Simulation summary

Task: estimate the r2SCAN+rVV10 result for TeSe3 (P3121, trigonal).
Answer: average volume per atom 28.9 A^3/atom

Task: estimate the vdW-DF3-opt2 result for KBa(NH)(NH2) (P21/m, monoclinic).
Answer: average volume per atom 14.8 A^3/atom

Task: estimate the HSE06 hybrid DFT result for Si39C41 (Pm, monoclinic).
Answer: average volume per atom 10.2 A^3/atom

Task: estimate the HSE06 hybrid DFT result for RhSn10Ge4SbO32 (Cm, monoclinic).
Answer: average volume per atom 11.2 A^3/atom

Task: estimate the r2SCAN+rVV10 result for GaAlSe3 (Cc, monoclinic).
Answer: average volume per atom 24.8 A^3/atom

Task: estimate the HSEsol result for HfGeO4 (I41/a).
Answer: average volume per atom 10.1 A^3/atom
When it is measured, the volume is 10.34 Å³/atom (diffraction).

Task: estimate the r2SCAN meta-GGA result for AlWO4 (I41md, tetragonal).
Answer: average volume per atom 10.0 A^3/atom
Measurements on AlWO4 (C2/m) find a volume of 9.78 Å³/atom (diffraction).

Task: estimate the r2SCAN+rVV10 result for Tl2SnTe5 (I4/mcm).
Answer: average volume per atom 33.4 A^3/atom